First-principles data

## FePS₃ (C2/m), freestanding sheet, 1 layer thick
rev-vdW-DF2 results
magnetic moment: 0.8 μB per atom

## TiWO₅ (Pmn2₁), (100) surface plane, 5.7 Å thin film
DFT (PBE) results
calculated smallest direct gap: 2.255 eV

## Zr₂CN (R3̄m), Se atom occupying a N lattice site, site fraction 1/7
DFT (PBEsol) results
density of states within about 0.4 eV of the Fermi level: 0.268 states/eV per atom

## WGeSi (Cmcm), neutral W-site vacancy, relative to the pure elements, supercell of 36 atoms
DFT (PBEsol) results
formation energy: 2.2 eV

## SiC (P-6m2), (11-20) surface, 6.2 Å film
vdW-DF results
remark: doubtful: it includes the strain energy of another functional's geometry
surface energy: 1.9 J/m²
lab value: SiC (phase not stated): mean surface energy 2.8 J/m² (ceramic)

## W₂Re, (001) slab, ~13 Å thick ({110} of the parent cubic lattice)
DFT (LDA) results
density of states at the Fermi level: 0.913 states/eV per atom

## Ga₅AsSb₄ (I4̄m2)
PET-MAD-S 1.6 (machine-learned potential) results
elastic constant C44: 42.15 GPa
Poisson's ratio (Hill average): 0.242
Vickers hardness (empirical estimate): 4.872 GPa
longitudinal speed of sound in a polycrystal: 4.163 km/s
transverse speed of sound in a polycrystal: 2.428 km/s
elastic Debye temperature: 265.2 K

## ZrTi₂O (Cmmm), (100) surface plane, 4.7 Å thin film
DFT (r2SCAN) results
density of states within about 0.2 eV of the Fermi level: 1.045 states/eV per atom

## V₂SbTeS (P2₁/m), (010) surface plane, 8.3 Å thin film
DFT (PBEsol) results
surface energy: 1.1 J/m²

## Hf₂Au (I4/mmm), Zr atom occupying a Hf lattice site, 1-in-18 doping, with -0.75% equibiaxial strain parallel to (001)
DFT (PBEsol) results
lattice constant a: 3.185 Å
lattice constant c: 11.69 Å
mean distance from the doped site to its 12 nearest neighbours: 3.071 Å
change in volume per atom: 0.115 %

## ZrGeO₄ (I4̄m2)
DFT (PBE) results
calculated band gap: 2.8 eV

## GaAl₃N₄ (Pm)
HSEsol results
calculated widest gap near the Fermi level: 4.907 eV
calculated gap between filled and empty levels: 4.907 eV
lab value: Al0.75Ga0.25N (alloy, wurtzite, P63mc): band gap 5.25 eV (film, 300 K, deep-UV photoluminescence)